crystal & symmetry & case & functional & remark & highest-frequency Γ mode without LO–TO splitting [1/cm] & experiment \\
\hline
germanium(II) fluoride (GeF2) & P4_12_12 & - & GGA-PBEsol & without LO-TO splitting & 494 & - \\
Ba2CaTeO6 & I4/m & - & GGA-PBE & without LO-TO splitting & 702 & Ba2CaTeO6 (Fm-3m): highest zone-centre phonon = 748 cm⁻¹ (powder, Raman) \\
plattnerite (lead(IV) oxide) & - & -2% uniaxial strain along [001] & PW91 & without LO-TO splitting & 572 & unstrained PbO2 (P42/mnm): highest zone-centre phonon = 653 cm⁻¹ (Raman) \\
Ga2AlAs3 & Imm2 & +1.6% biaxial strain in the (001) plane & GFN1-xTB (tight binding) & without LO-TO splitting & 313 & - \\
Y4GaN5 & R-3m & - & MACE-MPA-0 (machine-learned potential) & without LO-TO splitting & 555 & - \\
YRh3C & Pm-3m & - & LDA & without LO-TO splitting & 418 & - \\
Ga4P3As & P-4m2 & - & SevenNet-l3i5 (machine-learned potential) & without LO-TO splitting & 333 & - \\
spinel magnesium orthogermanate & - & +2% biaxial strain in the (110) plane & GGA-PBEsol & without LO-TO splitting & 720 & unstrained Mg2GeO4 (Fd-3m): highest zone-centre phonon = 777 cm⁻¹ (powder, Raman) \\
Na6SbBi & P-6m2 & +2% uniaxial strain along [0001] & PET-MAD-S 1.6 (machine-learned potential) & without LO-TO splitting & 189 & - \\
BaSr2Hf3O9 & Cmmm & - & MACE-MPA-0 (machine-learned potential) & without LO-TO splitting & 792 & - \\
FeNi3B4 & Pm & - & MACE-MPA-0 (machine-learned potential) & without LO-TO splitting & 700 & - \\
ScIn2GaO6 & R3 & - & r²SCAN & without LO-TO splitting & 651 & - \\
TaNbIr2 & P4/mmm & - & GGA-PBEsol & without LO-TO splitting & 226 & - \\
TiNbN2 & P-6m2 & - & GGA-PBE & without LO-TO splitting & 662 & - \\
tetradymite-type Sb2SeTe2 & - & +1.5% biaxial strain in the (0001) plane & PET-OMat-S+D3(BJ) (machine-learned potential) & without LO-TO splitting & 182 & unstrained Sb2SeTe2 (rhombohedral tetradymite-type, R-3m): highest zone-centre phonon = 168 cm⁻¹ (300 K, polarised micro-Raman) \\
TiWN2 & Pmm2 & - & SevenNet-l3i5 (machine-learned potential) & without LO-TO splitting & 593 & - \\